DFT results

compound, space group, system, functional, remark, result, lab value
rhombohedral MnGeSeTe, No. 160, -, PBEsol, not the ground state, ρ_calc 6.261 g/cc; mean nearest-neighbor separation 2.752 Å; lattice parameter a 3.971 Å; unit-cell edge length c 19.47 Å; average Mn-site bond length (3 nearest neighbors) 2.658 Å, -
tetragonal HfZrO4 (HZO), No. 115, "biaxial ε∥ = +3%, (100) plane", r²SCAN, -, V/N 11.6 Å³/atom, -
monoclinic Lu3InN4, No. 15, -, PET-MAD-S 1.6 (machine-learned potential), -, enthalpy of formation -1.59 eV/atom, -
Nb2W2Mo3, R3m, -, r²SCAN+rVV10, -, density of states within about 0.2 eV of the Fermi energy 0.763 states/eV per atom, -
monoclinic Sn2GeSi, No. 12, "+4.5% (100) biaxial strain, out-of-plane dimension fixed", PET-MAD-S 1.6 (machine-learned potential), -, E_strain 42.82 meV per atom; mean in-plane stress σ∥ (positive = tensile) 4.973 GPa, -
rhombohedral ScVAs2, No. 166, "biaxial ε∥ = +1.6%, (0001) plane", r²SCAN, -, magnetization M 0.49 Bohr magnetons per atom, -
monoclinic Cs2AlGaS4, No. 5, "biaxial ε∥ = +1.2%, (001) plane", PBEsol, -, E_strain 0.389 meV per atom; mean in-plane stress σ∥ (positive = tensile) 0.328 GPa, -
tetragonal Ge3Sb5, No. 99, -, PBE, -, enthalpy of formation 0.15 eV/atom, -
Ge2Sc2Te5, P-3m1, -, rVV10, -, ρ_calc 5.414 g/cc; mean nearest-neighbor separation 2.957 Å; lattice parameter a 4.235 Å; unit-cell edge length c 17.25 Å; average Sc-site bond length (6 nearest neighbors) 2.987 Å, -
orthorhombic AlNbO4 (aluminium niobate), No. 30, "biaxial ε∥ = -2.25%, (100) plane", PBEsol, -, lattice parameter a 4.899 Å; unit-cell edge length b 4.499 Å; unit-cell edge length c 5.326 Å; ρ_calc 5.202 g/cc; mean nearest-neighbor separation 1.872 Å; shortest Al nearest-neighbour distance 1.841 Å, -
rock-salt indium(III) nitride, -, lattice parameters set to ScN values, PET-MAD-S 1.6 (machine-learned potential), -, isotropic shear modulus μ (Hill approximation) 153.0 GPa; Young's modulus (Voigt–Reuss–Hill average) 396.9 GPa; C11 524.9 GPa; C12 227.0 GPa; C44 155.7 GPa; Poisson's ratio (Hill) 0.297, -
hexagonal VMoN2, No. 187, -, PBEsol, -, lattice parameter a 2.780 Å; unit-cell edge length c 10.91 Å; ρ_calc 7.954 g/cc; mean nearest-neighbor separation 2.088 Å; shortest N nearest-neighbour distance 2.049 Å; longest N–neighbour distance in the first coordination sphere 2.163 Å, -
monoclinic Cd5HgS3Se3, No. 8, "biaxial ε∥ = +2%, (001) plane", PBE, -, effective mass of electrons 0.05 m_0, -
tetragonal Zr2Ni, No. 140, -, PBEsol, doubtful, c-axis Drude plasma frequency 3.218 eV, -
AgCuSn, I4mm, at 16 GPa, PBEsol+D3(BJ), -, V/N 14.8 Å³/atom, -
orthorhombic Sr4Pd4NiP5, No. 63, -, PBE, -, largest atomic spin magnetic moment 0.000 μ_B, -
α-cristobalite germania, -, +0.5% uniaxial strain parallel to [110], LDA, -, V/N 12.9 Å³/atom, unstrained GeO2 (P42/mnm): volume 9.21 Å³/atom (diffraction)
tetragonal Cu3Mg2CdAs4, No. 111, -, TPSS, -, density of states within about 0.2 eV of the Fermi energy 0.459 states/eV per atom, -
beta-Mn2V2O7, C2/m, "+3% uniaxial strain along [100], other dimensions held", r²SCAN, -, mean nearest-neighbor separation 1.798 Å; shortest Mn nearest-neighbour distance 2.094 Å; longest Mn–neighbour distance in the first coordination sphere 2.248 Å, -
A15 Ta3Au, -, -, r²SCAN, -, density of states within about 0.2 eV of the Fermi energy 1.348 states/eV per atom, -
monoclinic W3HfSi5, No. 8, -, MACE-MPA-0 (machine-learned potential), -, softest optical mode frequency at q = 0 (negative if unstable) 84.83 cm-1, -
L10 NiCu, -, "biaxial ε∥ = +3%, (100) plane", PBE, doubtful, density of states within about 0.2 eV of the Fermi energy 1.220 states/eV per atom; mean in-plane stress σ∥ (positive = tensile) 8.457 GPa, -
delta-SbNi3, -, -, PBE, -, density of states within about 0.2 eV of the Fermi energy 0.717 states/eV per atom, -
monoclinic InGaO3, No. 8, -, PBE+D4, -, enthalpy of formation -1.55 eV/atom, -
monoclinic Ga2Al2N3P, No. 6, -, PBEsol, -, lattice parameter a 5.395 Å; unit-cell edge length b 3.303 Å; unit-cell edge length c 5.755 Å; ρ_calc 4.313 g/cc; mean nearest-neighbor separation 1.984 Å; β (conventional cell) 90.46 deg, -
monoclinic CrGa4, No. 12, "biaxial ε∥ = +1%, (001) plane", PBE, -, V/N 16.3 Å³/atom, -
ZnAl2S4, Fd-3m, -, PBEsol, -, lattice parameter a 9.975 Å; ρ_calc 3.314 g/cc; mean nearest-neighbor separation 2.343 Å, "a = 10.009 Å (α, spinel, single crystal), density 3.3 g/cm³ (spinel, experimental density)"
hexagonal CdHgAsF, No. 187, -, PBE+D3(BJ), -, V/N 23.3 Å³/atom, -
Sr2HfNbO6, P4/mmm, -, rVV10, -, V/N 14.0 Å³/atom, -
trigonal In3Te2S, No. 164, "biaxial ε∥ = -1.5%, (0001) plane", MACE-MPA-0 (machine-learned potential), -, V/N 27.9 Å³/atom, -
monoclinic Ga2PAs, No. 6, "+2.4% (010) biaxial strain, out-of-plane dimension fixed", GLLB-SC, -, direction-averaged hole mass mh (harmonic mean) 0.173 m_0, -
monoclinic TiSiO4 (titanium orthosilicate), No. 5, "biaxial ε∥ = +1.5%, (100) plane", MACE-MPA-0 (machine-learned potential), -, E_strain 3.297 meV per atom; mean in-plane stress σ∥ (positive = tensile) -0.371 GPa, -